First-principles data

DFT-r2SCAN run on BaGe2 (P-3m1, trigonal) finished: volume per atom = 27.9 Å^3/atom; vs measured: BaGe2 (I41/amd): volume = 27.76 Å³/atom (diffraction)
DFT-r2SCAN run on BaLaO9Si3Tl (P-1, triclinic) finished: volume per atom = 15.2 Å^3/atom